Computed values

* SnGe14Si (space group P3m1): PET-OMAD-S (machine-learned potential) formation enthalpy 0.02 eV per atom
* La2Rh2In3 (space group C2/m), (100) surface, 9.4 Å film: N12 (remark: doubtful: it includes the strain energy of another functional's geometry) surface energy 1.05 J m⁻²
* VCo3 (space group Pm-3m), (311) surface, 4.2 Å film: DFT (r2SCAN) (remark: doubtful: this method may have relaxed the cell to another structure than the given one) magnetic moment per atom 0.64 μ_B/atom
* rhombohedral CaZnSbH (space group R3m), substitutional S on the Sb site (S(Sb)), 1 in 8: PET-OMat-S (machine-learned potential) substitution energy E_sub -0.61 eV
* trigonal CuZnOS (space group P3m1), (11-20)-oriented surface, 8.3 Å film: vdW-DF2 computed bandgap energy 0.00 eV
* triclinic In2Ga4P3As3 (space group P1), neutral As-on-In antisite (As(In)) (next to 4 As), 24-atom cell: DFT (r2SCAN) average displacement of first-nearest-neighbor atoms away from the defect site -0.007 angstrom, max. displacement of host atoms 0.108 angstrom
* Mg3Cd3SSe5 (space group Cm), Li substituting for Mg (site 2 of 3), 1 in 9: DFT-PBEsol substitution energy E_sub 1.52 eV
* Mn2AlB2 MAB phase (space group Cmmm): PBEsol+SOC N(E) within ~0.4 eV of E_F 0.603 states/eV per atom, largest atomic spin magnetic moment 0.364 μ_B, max. abs. orbital moment on a single atom 0.001 μ_B; vs experimental value: ordered moment = 0.71 μB (for Mn, at 1.6 K, by neutron diffraction)
* WReS2Te2 (space group Cm): r2SCAN+D3(BJ) formation enthalpy -0.39 eV per atom
* ZrSSe (space group Pmn21), Te substituting for S (site 2 of 2), 6.25% Te: r2SCAN+D3(BJ) lattice constant a 3.740 angstrom, unit-cell edge length b 6.472 angstrom, lattice constant c 12.35 angstrom, ⟨d_NN⟩ (dopant site, 3-fold coordination) 2.887 angstrom, per-atom volume change ΔV/V_0 1.412 %
* trigonal Pd2Ga2Al (space group P-3m1): PET-OMat-S (machine-learned potential) B_0 108 GPa
* β′-MoO3 (space group P21/c), substitutional Se on the Mo site (Se(Mo)) (site 2 of 2), 1 in 8: r2SCAN+rVV10 substitution energy E_sub 7.58 eV
* triclinic ScSeS (space group P-1), (010)-oriented surface, 9.6 Å film: r2SCAN+SOC ionization potential 5.86 eV
* orthorhombic V2WSi6 (space group C222), neutral W-on-vanadium antisite (W(V)), 36-atom cell: vdW-DF2 N(E) within ~0.4 eV of E_F 0.382 states/eV per atom
* trigonal InSnBi (space group P3m1), (11-20)-oriented surface, 8.5 Å film: HSE12s (remark: doubtful: it includes the strain energy of another functional's geometry) surface energy 0.29 J m⁻²
* monoclinic Sr2HfPbO6 (space group P21/c), substitutional N on the O site (N(O)) (site 2 of 3), 1 in 24: DD-RSH-CAM computed widest band gap in the vicinity of the Fermi level 3.743 eV, computed energy of the lowest unoccupied state relative to the highest occupied state 3.743 eV, net spin magnetic moment per cell 1 μ_B, largest atomic spin magnetic moment 0.792 μ_B
* Pd2Ni (space group I4/mmm), (001) surface, 5.4 Å film: DFT (r2SCAN) (remark: doubtful: it includes the strain energy of another functional's geometry) surface energy 1.58 J m⁻²
* orthorhombic CsRbTe3 (space group Cmc21): hybrid DFT (HSE06) formation enthalpy -0.84 eV per atom
* monoclinic Cd2SnO4 (space group C2/m), (110)-oriented surface, 12.5 Å film: hybrid DFT (HSE06) ionization potential 7.15 eV
* tetragonal CuHg2BS4 (space group I-4), substitutional Zn on the Hg site (Zn(Hg)) (site 1 of 2), 1 in 8: r2SCAN+D3(BJ)-ATM substitution energy E_sub -1.48 eV
* monoclinic Ag6P2Te7S (space group Pm): DFT-PBEsol computed bandgap energy 0.00 eV
* hexagonal MgHf2C (space group P63/mmc), substitutional Ag on the Mg site (Ag(Mg)), 1 in 8: SOGGA N(E) within ~0.4 eV of E_F 0.642 states/eV per atom
* tetragonal CaMoO4 (space group I41/amd), (110)-oriented surface, 10.4 Å film: hybrid DFT (HSE06) EA 3.43 eV
* triclinic Rh3Al2Pt22 (space group P1), close pair: DFT (r2SCAN) N(E) within ~0.4 eV of E_F 1.142 states/eV per atom